Simulation summary

1. Cu$_4$Ag$_2$NiCo (#6): PET-OMat-S (machine-learned potential) mixing energy relative to CoAgCu$_2$ and NiAgCu$_2$ in the P3m1 structure 8.337 meV atom⁻¹
2. ordered AlAs$_{0.5}$Sb$_{0.5}$ (#115), substitutional P on the As site, substitution level 1/8: HSE06@PBE theoretical max. energy gap near E$_F$ 1.286 eV, theoretical highest occupied to lowest unoccupied eigenvalue gap 1.286 eV
3. TiSnSe4 (P3m1), neutral Se vacancy (site 3 of 4), 24-atom cell: rVV10 average outward relaxation of the first-neighbor shell around the defect 0.023 angstrom, maximum host-atom displacement 0.171 angstrom
4. Bi3SbTe6, sheet: PBE theoretical max. energy gap near E$_F$ 0.828 eV, theoretical highest occupied to lowest unoccupied eigenvalue gap 0.828 eV
5. wurtzite aluminium nitride, (10-10) facet, t$_{film}$ = 10.8 Å: r2SCAN+D3(BJ) (remark: doubtful: it includes the strain energy of another functional's geometry) surface formation energy 2.68 J m⁻²
6. SnTiS$_4$ (#164), neutral S antisite on the Sn site, in-plane strain: -1.2% biaxial, plane: (0001), cell size: 24 atoms, μ$_i$ = μ$_i$(pure element): PBE+D3(BJ) ΔE$_f$ 2.32 eV
7. Hg2TeSe (P-4m2): RPBE volume per atom 35.2 Å³ per atom
8. PdPtGeSi (#31), (100) facet, t$_{film}$ = 3.6 Å: r²SCAN ⟨d$_{NN}$⟩ 2.417 angstrom, slab thickness between the outermost nuclei 2.865 angstrom, shortest interatomic contact 2.375 angstrom
9. 8H-carborundum (#186), substitutional Ga on the Si site (site 3 of 4), Ga doping level: 3.12%: PBEsol theoretical max. energy gap near E$_F$ 1.375 eV, theoretical highest occupied to lowest unoccupied eigenvalue gap 0.000 eV; vs experiment: undoped SiC (8H, P63mc): band gap = 2.86 eV (indirect, exciton gap)
10. CsCl-type MnNi: PBE unit-cell edge length a 2.918 angstrom, calculated density 7.593 g/cm³, ⟨d$_{NN}$⟩ 2.527 angstrom, shortest interatomic contact 2.527 angstrom; vs experiment: a = 2.98 Å (diffraction)
11. NbAs (I41md), (110) surface, 4.9 Å film: HSE03 vacuum work function 4.65 eV
12. Janus SnSSe (P3m1), sheet, 1 layer: PBE+D3(BJ) cleavage energy E$_{cl}$ 0.34 J m⁻²